DFT results

* Ba2SrFeO6 (space group I4/m): r²SCAN cell volume per atom 15.0 Å³ per atom
* Al$_5$Pt$_2$Ir$_3$ (space group P4/mmm), -2% (001) biaxial strain: PBEsol cell volume per atom 13.6 Å³ per atom
* BaSrAl4S8 (space group C222), +1% biaxial strain in the (100) plane: PET-MAD-S 1.6 (machine-learned potential) cell volume per atom 25.2 Å³ per atom
* Ni5Ag3In4 (space group P3m1): r2SCAN-L cell volume per atom 15.7 Å³ per atom
* PbSr$_2$Ba$_2$GeS$_8$ (space group Pm): PBEsol cell volume per atom 27.1 Å³ per atom
* MnMgSe$_2$ (space group P$\bar{4}$m2), under 3 GPa pressure: LDA cell volume per atom 23.7 Å³ per atom
* La (space group I4/mmm): PET-OMat-S (machine-learned potential) cell volume per atom 37.4 Å³ per atom; vs experimental value: La (Fm-3m): volume 37.30 Å³/atom (diffraction)
* ZnNi$_3$Y$_2$Ge$_4$ (space group P$\bar{4}$m2): r2SCAN+rVV10 cell volume per atom 16.1 Å³ per atom